Simulation summary

- In2SbAs [P-4m2]: HSE calculated band gap E_g 0.2 eV; vs lab value: InAs0.50Sb0.50 (alloy, zinc blende, F-43m): band gap 0.11 eV (film, 5 K, magneto-infrared transmission)